DFT results

- RbSrCO3F (P-6m2): SevenNet-l3i5 (machine-learned potential) mean atomic volume 17.3 Å³ per atom; vs lab value: volume 16.65 Å³/atom (293 K, diffraction)
- Ca2CdZnSe2S2 (C2): HSE06 mean atomic volume 28.4 Å³ per atom
- AsRbZn (P63/mmc, no. 194): r²SCANh mean atomic volume 28.3 Å³ per atom
- beta1-Cu3Al (Fm-3m), +2% uniaxial strain along [001]: AM05 mean atomic volume 12.0 Å³ per atom
- β-Sn (I41/amd): optB88-vdW mean atomic volume 28.5 Å³ per atom; vs lab value: volume 27.06 Å³/atom (298 K, diffraction)
- ordered CdGeP0.5Sb0.5As (C2, no. 5): LDA mean atomic volume 24.9 Å³ per atom
- PbS2Se2Sn2Zn (P2/m, no. 10): HISS mean atomic volume 25.0 Å³ per atom
- BaAuIn3 (I4mm), -2% biaxial strain in the (110) plane: PET-MAD-S 1.6 (machine-learned potential) mean atomic volume 27.3 Å³ per atom
- CaGa2Li2Sc (P-3m1, no. 164), +4.5% biaxial strain parallel to (0001): PET-OMat-S (machine-learned potential) mean atomic volume 22.4 Å³ per atom
- Sc3SiTe2 (Immm, no. 71): HSE06 mean atomic volume 23.6 Å³ per atom
- ordered Si0.5Ge0.25Sn0.25 (Fmm2, no. 42), under 3 GPa: PET-OMat-S (machine-learned potential) mean atomic volume 24.9 Å³ per atom
- rock-salt CsF (Fm-3m): PBEsol mean atomic volume 26.5 Å³ per atom; vs lab value: volume 27.11 Å³/atom (diffraction)
- Rh5Zn (P4/mmm, no. 123), +0.8% biaxial strain parallel to (001): rVV10 mean atomic volume 14.5 Å³ per atom
- ordered AlP0.4As0.4Sb0.2 (R3m, no. 160): GFN1-xTB (tight binding) mean atomic volume 22.1 Å³ per atom
- Cu2K2S4Th (C2/m, no. 12), under 1.5 GPa: r²SCAN+D3(BJ) mean atomic volume 21.9 Å³ per atom
- Se3TeVW (P3m1, no. 156): HSE06+D3(BJ) mean atomic volume 19.9 Å³ per atom
- AsIn4N3 (P3m1, no. 156), ε_[0001] = -2.4%, uniaxial: SOGGA mean atomic volume 17.7 Å³ per atom
- Mg3MoP4 (Pmn21): TM mean atomic volume 23.3 Å³ per atom
- Ga2AlSb3 (C2221): PET-OMat-S (machine-learned potential) mean atomic volume 30.1 Å³ per atom
- AsBaLi2P (I4mm, no. 107): MS-PBEl mean atomic volume 21.3 Å³ per atom
- Hf3NbNi2 (Fmm2): HSE06 mean atomic volume 17.2 Å³ per atom
- C2SiTi2W (P63mc, no. 186): PET-OMAD-S (machine-learned potential) mean atomic volume 11.7 Å³ per atom
- OSnZr3 (Pm-3m, no. 221): PBEsol mean atomic volume 17.7 Å³ per atom
- ordered ZnS0.5Te0.5 (I-42d, no. 122): PBEsol mean atomic volume 23.2 Å³ per atom
- NbNi2TiZn2 (P-3m1, no. 164), under 5 GPa: rVV10 mean atomic volume 13.6 Å³ per atom
- AlCu2Ta (P4/mmm, no. 123): r²SCAN mean atomic volume 14.0 Å³ per atom
- GaP (P42/mnm, no. 136): LDA mean atomic volume 20.8 Å³ per atom; vs lab value: GaP (F-43m): volume 20.24 Å³/atom (diffraction)
- ordered AlP0.25As0.5Sb0.25 (I-42m, no. 121), ε_[100] = +1%, uniaxial: GFN1-xTB (tight binding) mean atomic volume 22.3 Å³ per atom
- zinc-blende BeS (F-43m), +1% biaxial strain in the (110) plane: PET-MAD-S 1.6 (machine-learned potential) mean atomic volume 14.7 Å³ per atom
- Ga2In5As2Sb5 (R3m): PBEsol mean atomic volume 31.0 Å³ per atom
- ordered Mg0.2Cd0.2Zn0.6Te (R3m, no. 160): r²SCAN+rVV10 mean atomic volume 30.4 Å³ per atom
- rock salt FNa (Fm-3m, no. 225): r²SCAN mean atomic volume 12.0 Å³ per atom; vs lab value: volume 12.49 Å³/atom (341 K, diffraction)